First-principles data

| formula | symmetry | system | method | remark | result | experiment |
|---|---|---|---|---|---|---|
| trigonal Ti3MoGe2 | P-3m1, No. 164 | - | HSE | - | density of states within about 0.2 eV of the Fermi level 0.541 states/eV per atom | - |
| rhombohedral ordered Si0.3Ge0.7 | R3m, No. 160 | +1% biaxial strain parallel to (0001) | HSE | - | calculated smallest direct gap 0.947 eV; energy relative to the unstrained cell 2.672 meV/atom; mean in-plane stress, positive in tension 1.909 GPa | - |
| monoclinic BaCaPtO3 | C2/m, No. 12 | - | DD-PBE0+SOC | - | calculated smallest direct gap 2.100 eV | - |
| hexagonal LuIr | P63/mmc, No. 194 | under uniaxial strain of +2.4% in the [0001] direction, other dimensions fixed | MACE-MPA-0 (machine-learned potential) | doubtful: it relaxed to a cell whose proportions differ from the given one's by over 8% | energy relative to the unstrained cell 7.092 meV/atom; uniaxial stress, positive in tension 4.260 GPa | - |
| tetragonal TiSnO4 | I41/amd, No. 141 | - | r²SCAN | - | lowest optical phonon at the zone centre (negative if imaginary) -124.1 cm⁻¹ | - |
| rock-salt AlN | - | - | HSE | - | calculated smallest direct gap 7.287 eV | AlN (F-43m): smallest direct gap 5.93 eV (film, spectroscopic ellipsometry) |
| trigonal La2CN2O2 | P-3m1, No. 164 | - | PET-MAD-S 1.6 (machine-learned potential) | - | lowest optical phonon at the zone centre (negative if imaginary) 82.05 cm⁻¹; mean lattice thermal conductivity at 300 K 5.671 W/(m K); lattice thermal conductivity across the c axis at 300 K 6.844 W/(m K); lattice thermal conductivity along the c axis at 300 K 3.327 W/(m K); mean lattice thermal conductivity at 300 K with a single isotope of each element 5.672 W/(m K) | - |
| Al5N2As3 | R3m | - | SevenNet-0 (machine-learned potential) | - | bulk modulus 88 GPa | - |
| trigonal Sc2SSeH2 | P-3m1, No. 164 | - | r²SCAN | - | mean electron mass 0.32 electron masses | - |
| rhombohedral Hg4Zn3Se2Te5 | R3m, No. 160 | +0.8% biaxial strain parallel to (11-20) | GGA-PBEsol | without LO-TO splitting | top optical phonon 208 cm⁻¹ | - |
| monoclinic LaAlSeS | Pm, No. 6 | - | GGA-PBEsol | - | elastic Debye temperature 328.2 K | - |
| rhombohedral Pt2NiCuAl2 | R3m, No. 160 | shear strain of +6.75% between the [1-100] and [11-20] directions | AM05 | - | density of states within about 0.2 eV of the Fermi level 0.531 states/eV per atom; energy relative to the unstrained cell 2.827 meV/atom; shear stress 0.926 GPa | - |
| tetragonal Ga4NAs2Sb | I-4, No. 82 | - | TASK | - | hole mass (harmonic mean over directions) 0.148 m_e | - |
| C40 VSi2 | P6222 | - | r²SCAN | - | volume 12.5 Å³ per atom | volume 12.82 Å³/atom (diffraction) |
| trigonal Bi2Se3 | P-3m1, No. 164 | - | MACE-MPA-0+D3(BJ) (machine-learned potential) | - | energy of formation -0.45 eV per atom | Bi2Se3 (R-3m): formation enthalpy -139.95 kJ/mol |
| monoclinic K4BaSnSe2Te2 | Pm, No. 6 | - | GGA-PBEsol | - | lowest optical phonon at the zone centre (negative if imaginary) 33.37 cm⁻¹; mean electronic relative permittivity 4.762; long-wavelength refractive index (mean over directions) 2.182 | - |
| cubic Be3ZnSe4 | P-43m, No. 215 | - | GGA-PBEsol | - | static permittivity 8.5 | - |
| orthorhombic ordered Cs0.5Rb0.5KZnO2 | Amm2, No. 38 | - | GGA-PBEsol | - | shear modulus (Hill average) 10.96 GPa; Young's modulus (Hill average) 29.16 GPa; highest zone-centre vibration of the computed cell 765.6 cm⁻¹; energy of mixing from RbKZnO2 and CsKZnO2 in the I4mm structure 2.838 meV/atom; Poisson's ratio (Hill average) 0.330; longitudinal speed of sound in a polycrystal 3.437 km/s | - |
| Li2Cd2PSb | R3m | - | AM05 | - | volume 21.5 Å³ per atom | - |
| tetragonal W2B | I4/mcm, No. 140 | +0.75% biaxial strain parallel to (110) | PET-OMAD-S (machine-learned potential) | - | energy relative to the unstrained cell 2.343 meV/atom; mean in-plane stress, positive in tension 4.140 GPa | - |
| tetragonal La3FeSb | P4mm, No. 99 | - | PBEsol+DMFT | - | largest lasting moment of a d shell in the paramagnet 0.107 μB; largest instantaneous moment of a d shell 1.674 μB; mass enhancement of the quasiparticles 1.065 | - |
| Sr2Si3GeO10 | P-1 | - | GGA-PBEsol | doubtful | hole mass (harmonic mean over directions) 2.422 m_e | - |
| tetragonal FrInO2 | I-42d, No. 122 | under uniaxial strain of +2% in the [100] direction, other dimensions fixed | r²SCAN | - | lowest optical phonon at the zone centre (negative if imaginary) 53.08 cm⁻¹; mean electronic relative permittivity 3.716; long-wavelength refractive index (mean over directions) 1.928 | - |
| trigonal TiPtS3Se | P3m1, No. 156 | +0.8% biaxial strain parallel to (0001) | r2SCAN+D3(BJ) | - | lowest optical phonon at the zone centre (negative if imaginary) 34.81 cm⁻¹ | - |